According to GGA-PBE, Nb2CN in R-3m (-0.8% uniaxial strain along [0001]) (remark: without LO-TO splitting) has a highest zone-center phonon of 672 cm-1. At the PET-OMat-S (machine-learned potential) level, SnNiCuAg in F-43m, cubic (remark: without LO-TO splitting) shows a highest zone-center phonon of 174 cm-1. At the LDA level, Al2NP in R3m, rhombohedral (uniaxially strained by +1% along [1-100]) (remark: without LO-TO splitting) shows a highest zone-center phonon of 650 cm-1. At the r2SCAN+D4 level, ZnMg2O3 in P-3m1, trigonal (uniaxially strained by +0.8% along [0001]) (remark: without LO-TO splitting) shows a highest zone-center phonon of 637 cm-1. At the GGA-PBEsol level, BiLi3 in P63/mmc, hexagonal (remark: without LO-TO splitting) shows a highest zone-center phonon of 405 cm-1. At the GGA-PBEsol level, PtCuNi in F-43m (remark: without LO-TO splitting) shows a highest zone-center phonon of 274 cm-1. At the PET-OMAD-S (machine-learned potential) level, ZrNbSi2 in Pmmm (at 7.5 GPa) (remark: without LO-TO splitting) shows a highest zone-center phonon of 420 cm-1. According to MACE-MPA-0 (machine-learned potential), linnaeite (Co3S4) (remark: without LO-TO splitting) has a highest zone-center phonon of 381 cm-1. When Co3S4 (cubic thiospinel, Fd-3m) is measured, the highest zone-centre phonon is 389 cm⁻¹ (film, Raman spectroscopy). According to SevenNet-0+D3(BJ) (machine-learned potential), PtHfS2Se2 in Pm, monoclinic (remark: without LO-TO splitting) has a highest zone-center phonon of 297 cm-1. At the MACE-MPA-0 (machine-learned potential) level, Hf2Lu2O7 pyrochlore (remark: without LO-TO splitting) shows a highest zone-center phonon of 800 cm-1. According to MACE-MPA-0 (machine-learned potential), Ge2ZrTiO6 in I4mm, tetragonal (remark: without LO-TO splitting) has a highest zone-center phonon of 845 cm-1. According to PET-OMAD-S (machine-learned potential), Cd6SSe2Te3 in C2, monoclinic (remark: without LO-TO splitting) has a highest zone-center phonon of 183 cm-1.